[r2SCAN+rVV10] monoclinic Pb3TeO6 [#15]: formation energy per atom = -1.30 eV atom⁻¹
[r2SCAN] trigonal Cs3PrSb2O6 [#164]: elastic shear modulus = 22 GPa, modulus of elasticity in tension = 55 GPa
[r2SCAN+rVV10] NaGe3SbTe5 [Cm], (001) surface: surface formation energy = 0.33 J/m²
[r2SCAN] hexagonal InGaSe3 (indium gallium selenide) [#169]: bulk modulus B = 29 GPa
[DD-RSH-CAM with spin-orbit coupling] In6S7 [P21/m]: calculated E_g = 0.93 eV; vs lab value: band gap = 0.64 eV (single crystal, electrical conductivity and Hall coefficient against temperature)
[r2SCAN+rVV10] monoclinic NaTlS3 (sodium thallium sulfide) [#8]: elastic shear modulus = 11 GPa, modulus of elasticity in tension = 29 GPa
[r2SCAN] monoclinic In3AlN4 (indium aluminum nitride) [#8], Ni_i defect: V(host + one Ni atom) − V(host) = 14.9 Å3, Δμ_tot of the cell upon incorporation of a single Ni atom = 0.07 Bohr magnetons
[r2SCAN] orthorhombic Nd2Nb3Si4 (neodymium niobium silicide) [#62], (010) slab: work function φ = 4.15 eV
[r2SCAN+rVV10] rhombohedral Ca4CdSe5 (calcium cadmium selenide) [#160]: bulk modulus B = 38 GPa
[r2SCAN] tetragonal Ag16Mg7SnGe8O32 [#82]: calculated E_g = 0.40 eV
[PBEsol ΔSCF, scaled to measurement] orthorhombic SrGd2O4 (strontium gadolinium oxide) [#62]: estimated lowest 4f→5d absorption energy of Ce³⁺ = 2.63 eV
[r2SCAN] natrotantite (Na2Ta4O11): net magnetization = 0.00 Bohr magnetons per atom